With MVS, we obtain for trigonal VZrPt₂S₈ (P3m1) (pressure: 1.5 GPa) a computed electronic band gap of 0.00 eV.

Calculations on orthorhombic SrCuO₂ (pressure: 15 GPa) with r2SCAN meta-GGA yield a computed electronic band gap of 0.00 eV. In experiments on SrCuO2 (Cmcm), the optical gap is 1.42 eV (roughly, for light polarised along the Cu–O chains, at 300 K, by optical absorption and photoreflectance, on a single crystal).

With r2SCAN+D3(BJ), we obtain for triclinic C₈H₁₆N₂O₈S₂ (P-1) (remark: doubtful: the cell isn't fully relaxed) a computed electronic band gap of 3.70 eV.

With WC, we obtain for LaPdCuGa (R3m) a computed electronic band gap of 0.00 eV.

With PBEsol+D3, we obtain for γ-GaSe (R3m) a computed electronic band gap of 0.92 eV. Experiment gives it a band gap of 2.0 eV.

Calculations on rhombohedral BaSnO₃ (R-3) with DFT-LDA yield a computed electronic band gap of 2.73 eV. Measurements on BaSnO3 (perovskite, Pm-3m) find a band gap of 3.1 eV.

With vdW-DF-cx, we obtain for trigonal Fe₆SiN₂ (P-31m) (pressure: 15 GPa) a computed electronic band gap of 0.00 eV.

Calculations on tetragonal YVSe₄ (I4₁/a) with HSE06 hybrid DFT yield a computed electronic band gap of 0.94 eV.

With HSE06 hybrid DFT, we obtain for orthorhombic perovskite LaInO₃ a computed electronic band gap of 4.30 eV.

Calculations on trigonal Bi₂SiN₂O₂ (P-3m1) (fixed Bi₂CN₂O₂ cell) with evGW0@r2SCAN yield a computed electronic band gap of 1.23 eV.

With PBE0, we obtain for Ti2Sn3S5Se5 (Cm) (+4.5% biaxial strain in the (001) plane) a computed electronic band gap of 1.28 eV.

With optB88-vdW, we obtain for monoclinic Ga₃Al₂N₃As₂ (Cm) (fixed Ga₃Al₂N₃P₂ cell) a computed electronic band gap of 0.00 eV.

Calculations on rhombohedral Ba₂SrCu₃As₃ (R32) (+1% axial strain in the [11-20] direction) with vdW-DF2 yield a computed electronic band gap of 0.00 eV.

Calculations on rhombohedral Pd₂NiGe₄ (R-3m) (fixed Pd₂NiSn₄ cell) with HSEsol yield a computed electronic band gap of 0.00 eV.

With r2SCAN meta-GGA, we obtain for orthorhombic TlPbI₂Br (Pmmm) (pressure: 1 GPa) a computed electronic band gap of 1.02 eV.

With MS-PBEl, we obtain for cubic LaAgO₃ (Pm-3m) (fixed LaCuO₃ cell) a computed electronic band gap of 0.00 eV.

Calculations on InAl3N2As2 (R3m) with HSE06 hybrid DFT yield a computed electronic band gap of 0.00 eV.

Calculations on orthorhombic La₄Ge₂SSe (Cmmm) (pressure: 0.5 GPa) with SCAN yield a computed electronic band gap of 0.00 eV.

With WC, we obtain for tetragonal Na₂LiSbSe₄ (I-4) (fixed Na₂LiPSe₄ cell) a computed electronic band gap of 1.05 eV.

With RS-DDH, we obtain for orthorhombic PbSnS₂ (Amm2) (biaxial ε_∥ = +0.5%, (001) plane) a computed electronic band gap of 1.00 eV. Experiment gives unstrained PbSnS2 (Pnma) an optical gap of 1.05 eV.

Calculations on orthorhombic Rh₃Au (Cmmm) with r2SCAN meta-GGA yield a computed electronic band gap of 0.00 eV.

With PBEsol+DMFT, we obtain for rhombohedral BiGa₂FeO₆ (R3) (fixed BiIn₂FeO₆ cell) a computed electronic band gap of 2.97 eV.

With PBEsol+DMFT, we obtain for Rh2Pd3 (R-3m) a computed electronic band gap of 0.00 eV.

With HSE06 hybrid DFT, we obtain for orthorhombic In₂SSe₂ (Immm) a computed electronic band gap of 0.62 eV.

Calculations on a two-dimensional structure of C₃NH₅Cl with HSE06 hybrid DFT yield a computed electronic band gap of 5.44 eV.

Calculations on Y6ScBN8 (P2/m) with r2SCAN0 yield a computed electronic band gap of 2.28 eV.

With r2SCAN-L, we obtain for monoclinic PtPd₂Se₆ (C2/m) a computed electronic band gap of 0.00 eV.

With MS-B86bl, we obtain for hematite (Fe₂O₃) (applied [11-20]–[0001] shear of +1.12%) a computed electronic band gap of 0.00 eV. As measured, Fe2O3 (hematite, R-3c) has a band gap of 2.1 eV (n-type).

With HISS+SOC, we obtain for Sn6AlGa2N3 (C2/m) a computed electronic band gap of 0.00 eV.

Calculations on KNbO3 (P4mm) with r2SCAN meta-GGA yield a computed electronic band gap of 1.98 eV.

Calculations on tetragonal Ta₈In (I4/mmm) with WC yield a computed electronic band gap of 0.00 eV.

With optB88-vdW, we obtain for monoclinic Hf₅ZrC₂ (C2) (fixed Hf₅ZrO₂ cell) a computed electronic band gap of 0.00 eV.